Calculated properties

DFT-r2SCAN predicts that TeO2F2 in R-3c, No. 167 has a magnetic moment per atom of 0.00 μB/atom.
r2SCAN+rVV10 gives (ClOF3)2(Cl2) in P-1, No. 2 a ρ of 2.40 g cm⁻³, an energy relative to the most stable decomposition products of 37 meV/atom and a cohesive energy per atom of 1.86 eV per atom.
DFT-r2SCAN predicts that Re2MnB2 in Immm has a formation enthalpy of -0.23 eV per atom.
Measurements on CaTe (Fm-3m) find a volume of 31.93 Å³/atom (diffraction). DFT-r2SCAN gives CaTe in F-43m a V/N of 44.3 Å^3/atom.
DFT-r2SCAN predicts that LaRh3Zn2 in P6/mmm, No. 191 has a formation enthalpy of -0.59 eV per atom.
r2SCAN+rVV10 predicts that LiTiPdGa in F-43m, No. 216 has a ρ of 6.82 g cm⁻³, a cohesive energy per atom of 3.93 eV per atom and a N(E_F) of 0.395 per eV per atom.
DFT-r2SCAN predicts that CsRbAt2 in P4/mmm, No. 123 has a formation enthalpy of -1.55 eV per atom.
DFT-PBE gives Hf2IrGe in P21/m, No. 11 a V/N of 19.0 Å^3/atom.
HSE06, on r2SCAN's cells predicts that CsNa2Pb2Cl7 in I4/mmm, No. 139 has a HSE06 bandgap pressure coefficient dE_g/dP of -112.5 meV per GPa and a band-gap deformation potential ∂E_g/∂ln V calculated with HSE06 of 2.07 eV.
DFT-r2SCAN gives Ru2ZnSi2 in I4/mmm, No. 139 a ρ of 7.04 g cm⁻³, a cohesive energy per atom of 4.94 eV per atom and a N(E_F) of 0.142 per eV per atom.
DFT-r2SCAN gives RbLi4Br5 in I-4, No. 82 a ρ of 2.94 g cm⁻³ and a cohesive energy per atom of 3.12 eV per atom.
DFT-HSE06 predicts that CsHoS2 in I4/mcm, No. 140 (remark: 4f levels left out) has a calculated energy gap of 3.53 eV.
DFT-HSE06 gives KY2CuTe4 in Cmcm, No. 63 a calculated smallest direct band-gap energy E_g,dir of 1.57 eV.
DFT-r2SCAN gives Rb3Gd2O5 in Pm, No. 6 a V/N of 18.4 Å^3/atom.
DFT-r2SCAN predicts that Cs2TlYI6 in Fm-3m has a formation enthalpy of -1.52 eV per atom.
r2SCAN+rVV10 predicts that Mg3MnTe4 in Pnma has a ρ of 3.99 g cm⁻³ and a cohesive energy per atom of 3.25 eV per atom.
In the lab, BaMn2O3 (Immm) shows an ordered moment of 4.7 μB (for Mn, roughly, at 3 K, by neutron diffraction, on a powder). DFT-r2SCAN predicts that BaMn2O3 in Immm, No. 71 has a largest local moment of 3.91 μ_B, a saturation magnetic polarisation J_s of 0.00 T and an energy by which FM order is favored over the best competing order of -130 meV per magnetic atom.
r2SCAN+rVV10 predicts that BiMnVO5 in P-1, No. 2 has a largest local moment of 4.04 μ_B, a saturation magnetic polarisation J_s of 0.00 T and an energy by which FM order is favored over the best competing order of -3 meV per magnetic atom.
r2SCAN+U gives Cr3TiV2O12 in Cm, No. 8 a V/N of 9.9 Å^3/atom.
DFT-HSE06 gives Rb2CrF4 in I4/mmm a decrease in HSE06 E_g on switching to the FM configuration of 0.44 eV and a HSE06 band gap E_g for ferromagnetic ordering of 2.66 eV.
DD-r2SCANH gives magnesium tetraborate (MgB4O7) in Pmn21, No. 31 a lowest direct band-to-band transition energy minus band gap in DD-r2SCANH of 0.48 eV.
DFT-PBE predicts that TiMo2N3 in P-3m1, No. 164 has a V/N of 9.9 Å^3/atom.
DFT-r2SCAN gives UFe2B6 in Immm (remark: the magnetic order is undecided) a largest local moment of 1.81 μ_B, a saturation magnetic polarisation J_s of 0.00 T, a magnitude of the spin polarisation P at the Fermi energy of 0.0 % and an energy by which FM order is favored over the best competing order of -1 meV per magnetic atom.
DFT-PBE predicts that TiTaVB6 in R3m, No. 160 has a magnetic moment per atom of 0.00 μB/atom.